Calculated properties

Calculations on orthorhombic Si3GeSn2 (space group Imm2) (uniaxial strain ε = -0.8% along [001]) with SCAN yield a calculated energy band gap of 0.00 eV.
With DFT (LDA), we obtain for orthorhombic GeS (space group Pnma) (+2.4% biaxial strain in the (100) plane) a calculated energy band gap of 1.22 eV. As measured, unstrained GeS (Pnma) has a band gap of 1.6 eV.
Calculations on AuAlH4 (space group Cmmm) with rev-vdW-DF2 yield a calculated energy band gap of 0.00 eV.
With LAK, we obtain for orthorhombic InS (starting from the P21/c structure) a calculated energy band gap of 1.62 eV. In the lab, it shows a band gap of 2.07 eV (β, orthorhombic, indirect).
Calculations on hexagonal TiWS2Te2 (space group P-6m2) (under 1 GPa) with DFT (LDA) yield a calculated energy band gap of 0.00 eV.
With TPSS, we obtain for Mg2SbBr (space group R-3m) (remark: doubtful: the gap is so narrow that the bands may be crossed or inverted) a calculated energy band gap of 0.11 eV.
Calculations on HfTiCl8 (space group P2) (+3% uniaxial strain along [001]) with PBE+D3(BJ) yield a calculated energy band gap of 2.33 eV.
With DFT-PBE, we obtain for a 2D slab of BiInSe3 (in-plane εxx = εyy = -0.8%) a calculated energy band gap of 1.13 eV.
With HSE03, we obtain for monoclinic CdMnTe2 (space group Cm) (remark: doubtful: the step to a band edge, which was taken from another method's bands, may not hold here) a calculated energy band gap of 2.07 eV. In experiments on CdMnTe2 (alloy, F-43m), the band gap is 2.2 eV (293 K, optical absorption edge).
With DFT-PBE, we obtain for a 2D slab of SnSe a calculated energy band gap of 2.23 eV.
Calculations on trigonal LuCuSbI (space group P3m1) with DFT-PBEsol (remark: doubtful: the gap is so narrow that the bands may be crossed or inverted) yield a calculated energy band gap of 0.07 eV.
Calculations on orthorhombic ordered Hf0.25Zr0.75O2 (space group Pmm2) (uniaxial strain ε = -0.8% along [010]) with HSE06@PBE yield a calculated energy band gap of 6.18 eV.
With revPBE, we obtain for tetragonal NaCuClI (space group P4/mmm) a calculated energy band gap of 0.00 eV.
Calculations on monoclinic ordered Ge1.5Si1.5N4 (space group Pm) with HSE06@PBE yield a calculated energy band gap of 4.60 eV.
Calculations on monoclinic Pt3IrGe2Si2 (space group Pm) (-1.5% (010) biaxial strain) with DFT (LDA) yield a calculated energy band gap of 0.00 eV.
Calculations on orthorhombic Na4Fe4PAs3 (space group Pmm2) with DFT (LDA) yield a calculated energy band gap of 0.00 eV.
With DFT (LDA), we obtain for CoAg2Cu5 (space group P3m1) (-2.25% uniaxial strain along [1-100]) a calculated energy band gap of 0.00 eV.
Calculations on trigonal NiCu9Al2 (space group P-3m1) (under 2.5 GPa) with DFT-r2SCAN yield a calculated energy band gap of 0.00 eV.
With DFT-r2SCAN, we obtain for tetragonal Co2HfSi2 (space group I4/mmm) (uniaxial strain ε = +1.6% along [001]) a calculated energy band gap of 0.00 eV.
Calculations on monoclinic ordered Ta0.5Nb0.5N (space group C2/m) (shear strain of +4.5% between the [001] and [010] directions) with DFT-r2SCAN yield a calculated energy band gap of 0.00 eV.
With DFT-PBE, we obtain for orthorhombic Fe2RuPd2Ni3 (space group Pmm2) (biaxially strained by +1.5% in the (010) plane, cell otherwise fixed) a calculated energy band gap of 0.00 eV.
Calculations on monoclinic HfGeSi4N8 (space group Pm) with RPBE yield a calculated energy band gap of 2.80 eV.
With GW (G0W0 from PBE), we obtain for hexagonal CsBa2AsCl2 (space group P-6m2) (uniaxial strain ε = +1.5% along [11-20]) a calculated energy band gap of 1.74 eV.
Calculations on monoclinic RuFeTe2Se2 (space group P2/m) (+1.5% (100) biaxial strain) with DFT-PBE (remark: doubtful: the gap is so narrow that the bands may be crossed or inverted) yield a calculated energy band gap of 0.10 eV.
Calculations on cinnabar-type HgSe (-0.5% (0001) biaxial strain) with PBE+D3 yield a calculated energy band gap of 0.57 eV. In the lab, unstrained HgSe (F-43m) shows a band gap of 0.0 eV (zero-gap material).
Calculations on monoclinic Sn2Ge2SeTe3 (space group Pm) (uniaxial strain ε = -2.25% along [100]) with HSE06@PBE (remark: doubtful: the step to a band edge, which was taken from another method's bands, may not hold here) yield a calculated energy band gap of 0.39 eV.
Calculations on orthorhombic MoFe (space group Cmmm) with PBE+rVV10L yield a calculated energy band gap of 0.00 eV.
With SCAN, we obtain for tetragonal CsGaF4 (space group I-4m2) a calculated energy band gap of 6.47 eV.
With DFT-PBE, we obtain for trigonal ordered Sb2Se0.75Te0.25 (space group P3m1) (-3.6% (0001) biaxial strain) a calculated energy band gap of 0.00 eV.
With HSE06@PBE, we obtain for monoclinic Li6S2HI (space group C2) (-3% (001) biaxial strain) a calculated energy band gap of 3.99 eV.
Calculations on amakinite (H2FeO2) with DFT-HSE06 yield a calculated energy band gap of 2.57 eV.
With DFT-PBE, we obtain for rhombohedral Ag2TaSbO6 (space group R-3) (shear strain of +1.8% between the [1-100] and [0001] directions) a calculated energy band gap of 1.57 eV.